Computed values

In3GaAl4SbAs7 (Pm, No. 6), (100) biaxial strain, ε = +1.2% / PBEsol / V/N 25.9 A^3/atom
orthorhombic yttrium chromite, uniaxial strain ε = +1.6% along [100] / r²SCAN+rVV10 (remark: not the ground state) / calculated E_gap 1.96 eV
V6CrGe (Pm-3, No. 200) / TPSS / electronic density of states near the Fermi level (within about 0.2 eV) 0.843 states/eV per atom
AgSnTlS3 (Cmcm, No. 63) / LDA / calculated direct band gap 0.403 eV
Hf4PtSe5Te5 (P3m1, No. 156) / r²SCAN+rVV10 / V/N 27.3 A^3/atom
Sr2FeTaO6 (P4/mmm), +3% biaxial strain in the (001) plane / r2SCAN / ε⊥ (normal to the (001) plane) -2.037 %
KNaZn3O4 (Cm, No. 8) / MACE-MPA-0 (machine-learned potential) / polycrystalline shear modulus in the Voigt-Reuss-Hill approximation 28.73 GPa / E_Hill 76.15 GPa / Poisson's ratio (Hill) 0.325 / longitudinal wave velocity of the polycrystalline aggregate 5.141 km/s / shear sound speed (polycrystalline) 2.615 km/s / Debye characteristic temperature from elastic data 360.7 K
ScMnAsO (P4/nmm), spins up-down-up-down / PBEsol / net spin moment 0.00 Bohr magnetons per atom
Mo3Cr2 (P4/mmm, No. 123) / r2SCAN / V/N 14.0 A^3/atom
Al7P6Sb (Cm, No. 8) / r2SCAN (remark: doubtful) / conduction-band effective mass 0.33 m_0
YTi2N3 (I4/mmm), +1% biaxial strain in the (001) plane / PET-OMat-S (machine-learned potential) / V/N 11.5 A^3/atom
NiTe2O6F2 (P-3, No. 147), at the lattice parameters of PtTe2O6F2 / N12 / net spin moment 0.18 Bohr magnetons per atom
SrAgO2 (P4/mmm) / mBEEF / electronic density of states near the Fermi level (within about 0.2 eV) 0.150 states/eV per atom / Fermi velocity averaged over the Fermi surface 8.574 10⁵ m/s
BaSr3O3 (Imm2, No. 44), (001) biaxial strain, ε = +1% / r2SCAN / harmonic average of the effective mass of holes over crystal directions 0.588 m_0 / total energy per atom referenced to zero strain 0.461 meV per atom / half-trace of the in-plane stress tensor (compression negative) 0.291 GPa
URhAl (P-62m, No. 189) / r2SCAN / net spin moment 0.73 Bohr magnetons per atom [measured: saturation moment per atom 0.35 μB (single crystal, 2 K, SQUID magnetometry)]
Ba2Zn2Sn (C2/c, No. 15) / HISS / calculated E_gap 0.00 eV
Ga5N2P2As (Imm2) / PBEsol / calculated direct band gap 0.434 eV
CrSeBr (chromium selenide bromide) (C2/m, No. 12), UUD spin structure / r²SCAN+rVV10 / largest on-site spin moment 2.870 Bohr magnetons / E − E(FM start) 64.83 meV per Cr atom
Cu2ZnSiS4 (Pc), -4.5% biaxial strain in the (001) plane / r²SCAN-L / calculated E_gap 1.83 eV [measured: unstrained Cu2ZnSiS4 (β): optical gap 3.2 eV (powder, approximate, absorption edge of α/β mixture, diffuse reflectance)]
AgAl2Te4 (P-42m, No. 111) / PBEsol / second-order elastic constant C33 46.54 GPa / second-order elastic constant C44 15.44 GPa / Poisson's ratio (Hill) 0.340 / longitudinal wave velocity of the polycrystalline aggregate 3.055 km/s / shear sound speed (polycrystalline) 1.505 km/s / Debye characteristic temperature from elastic data 161.0 K
Ni2Se3 (R-3, No. 148) / PBEsol (remark: doubtful) / electronic density of states near the Fermi level (within about 0.2 eV) 0.557 states/eV per atom
BeO (Fm-3m) / optPBE-vdW / V/N 6.1 A^3/atom [measured: BeO (P63mc): volume 6.90 Å³/atom (diffraction)]
Fe5Sn (P-3m1, No. 164), (0001) biaxial strain, ε = -4.5% / v2-sregTM / electronic density of states near the Fermi level (within about 0.2 eV) 0.656 states/eV per atom / near-EF spin polarization -32.64 % / largest on-site spin moment 2.385 Bohr magnetons
Fe5BiSe4 (Immm, No. 71) / PET-OMat-S (machine-learned potential) (remark: not the ground state) / wavenumber of the lowest-lying optical phonon at the Brillouin zone centre (negative if imaginary) -104.7 cm^-1